| formula | symmetry | system | functional | remark | result | measured |
|---|---|---|---|---|---|---|
| zinc-blende MgS | - | - | CHGNet 0.3.0 (machine-learned potential) | - | volume 23.1 A^3/atom | MgS (Fm-3m): volume 17.61 Å³/atom (diffraction) |
| LiSrAlF6 | P312, #149 | - | r2SCAN+D3(BJ) | doubtful: it includes the strain energy of another functional's geometry | formation energy per atom -3.86 eV atom⁻¹ | - |
| Ge2Al2S5 | P-3m1, #164 | - | r²SCAN | doubtful: so small a gap may close between the k-points | calculated VBM–CBM gap 0.02 eV | - |
| SiCO4 | C222_1, #20 | pressure: 15 GPa | LDA | - | direction-averaged hole mass m_h (harmonic mean) 1.643 mₑ | - |
| ordered K0.5Li0.5BiO3 | R32, #155 | - | PBEsol | doubtful: the gap is so narrow that the bands may be inverted | electron band mass 1.05 mₑ | - |
| AlBN2 | P-6m2, #187 | - | HSEsol | - | calculated direct band gap 3.642 eV | - |
| Au2PbHfO4 | P-3m1, #164 | - | MACE-MPA-0 (machine-learned potential) | - | min. optical phonon freq. at Γ (imag. as negative) -30.77 1/cm | - |
| Sc2InN3 | P-3m1 | +2% uniaxial strain along [0001] | r2SCAN+D3(BJ) | - | direction-averaged hole mass m_h (harmonic mean) 0.423 mₑ | - |
| CuAu-ordered In0.5Ga0.5Sb | - | -4.5% equibiaxial strain in (110), other strain components zero | PBE | - | average nearest-neighbour interatomic distance 2.670 Å; shortest In–neighbor distance in the first coordination shell 2.765 Å; distance from In to its farthest first-shell neighbor 2.765 Å | - |
| Hf2ZrS6 | - | isolated sheet | PBE | - | IP 6.35 eV | - |
| MnCuZnAl | P4mm, #99 | pressure: 8 GPa | PBE | - | a-axis length 2.720 Å; c 6.744 Å; mass density 7.019 g/cm3; average nearest-neighbour interatomic distance 2.548 Å | - |
| Li2MnF6 | P42/mnm | - | r²SCAN | doubtful: it includes the strain energy of another functional's geometry | formation energy per atom -2.93 eV atom⁻¹ | - |
| Ge2SbGaSe5 | P3m1, #156 | - | HSE06 | - | calculated VBM–CBM gap 0.26 eV | - |
| Zr2CoAg | Amm2 | -1.5% biaxial strain in the (010) plane, other dimensions held | PBE | - | DOS within ~0.2 eV of E_F 0.864 states/eV per atom; average Fermi velocity 2.197 10⁵ m/s; strain energy per atom 7.793 meV/atom; mean in-plane stress σ_∥ (positive = tensile) -4.511 GPa | - |
| ordered Ga0.75Al0.25P0.75Sb0.25 | Pmm2, #25 | - | r²SCAN | - | formation energy per atom -0.45 eV atom⁻¹ | - |
| CaMgTe2Se8 | I-4 | - | AM05 | - | DOS within ~0.4 eV of E_F 0.470 states/eV per atom | - |